formula, symmetry, case, measured, functional, remark, result
GaAlAs₂, "P3m1, trigonal", "silicon on the aluminum site (Si_Al) (site 3 of 3), substitution level 1/9", -, r2SCAN meta-GGA, -, lattice constant a 4.007 Å; lattice constant c 19.70 Å; mean distance from the doped site to its 4 nearest neighbours 2.422 Å; change in volume per atom 0.043 %
Mn₂Rh₃Sb, "P-3m1, trigonal", "copper on the manganese site (Cu_Mn), substitution level 1/12", -, r2SCAN meta-GGA, -, density of states within about 0.4 eV of the Fermi level 0.331 states/eV per atom; spin polarisation near the Fermi level 36.52 %; net spin moment of the cell 54.06 μB; largest spin moment on one atom 3.978 μB
Zn₃Mo₂O₉, "P2₁/m, monoclinic", "beryllium on the zinc site (Be_Zn) (site 3 of 3), substitution level 1/6", -, HSE06 hybrid DFT, -, lattice constant a 7.744 Å; lattice constant b 7.195 Å; lattice constant c 8.248 Å; mean distance from the doped site to its 5 nearest neighbours 1.875 Å; change in volume per atom -5.247 %
AuCu3Sn2Bi2, P3m1, "neutral Au-on-Cu antisite (next to 1 Au, 1 Cu and 6 Sn), 32-atom cell, from the pure elements", -, PET-OMat-S (machine-learned potential), -, defect formation energy -0.36 eV
InGa₃N₂As₂, "P3m1, trigonal", "neutral indium-site vacancy (V_In), 32 atoms/cell", -, GGA-PBEsol, doubtful, net spin moment of the cell 0.398 μB; largest spin moment on one atom 0.083 μB
Pb2TiSnO6, P4/mmm, -, -, PBEsol+U, -, volume 12.9 Å³/atom
IrRh₂Al₈, "P1, triclinic", "neutral interstitial nitrogen atom (Nᵢ), 33-atom cell, μ_i = μ_i(pure element)", -, DFT-LDA, doubtful: it includes the strain energy of another functional's geometry, defect formation energy -1.17 eV
In₃AlAs₄, "P-4m2, tetragonal", "neutral arsenic-site vacancy (V_As) (next to 2 Al and 2 In), 32 atoms/cell", -, r2SCAN meta-GGA, -, mean outward shift of the defect site's first shell of neighbours -0.149 Å; largest shift of a host atom 0.504 Å
Ca₄PBr₅, "C2/m, monoclinic", "(010) slab, thickness t = 4.2 Å", -, DFT-LDA, doubtful: it includes the strain energy of another functional's geometry, surface energy 0.46 J/m2
Ti₂V₈GeSi₅, "P1, triclinic", "neutral interstitial hydrogen atom (Hᵢ), 32-atom cell, μ_i = μ_i(pure element)", -, r²SCAN+SOC, doubtful: it includes the strain energy of another functional's geometry, defect formation energy -0.27 eV
Pd₇BiAs₂, "Fmmm, orthorhombic", -, -, GGA-PBEsol, -, lattice constant a 5.771 Å; lattice constant b 5.776 Å; lattice constant c 19.97 Å; density 11.02 g/cm³; mean distance to the nearest neighbour 2.563 Å; mean distance from Bi to its 12 nearest neighbours 2.914 Å
beta-HgS, F-43m, "Nb substituting for Hg, 1 in 16", "HgS (F-43m): optical gap 0.54 eV (film, absorption edge from transmission and reflection)", HSE06 hybrid DFT, "doubtful: the moment doesn't fit the electron count, so bands are partly filled on this k-mesh", computed widest gap near the Fermi level 0.532 eV; computed gap between filled and empty levels 0.000 eV; net spin moment of the cell 2.75 μB; largest spin moment on one atom 1.382 μB
HfTaAu, "P4/nmm, tetragonal", -, -, GGA-PBEsol, -, energy of formation -0.35 eV/atom
Pt₆AlIn, "Fm-3m, cubic", -, -, r²SCAN+D3(BJ), -, volume 15.2 Å³/atom
Nb2AsP, C2, "Hf substituting for Nb (site 5 of 5), 1 in 16", -, HSE06 hybrid DFT, doubtful, computed gap between filled and empty levels 0.000 eV
YSc₇, "Fm-3m, cubic", "neutral interstitial oxygen atom (Oᵢ), Y-rich environment, 32 atoms per supercell", -, OFR2, doubtful: it includes the strain energy of another functional's geometry, defect formation energy -6.11 eV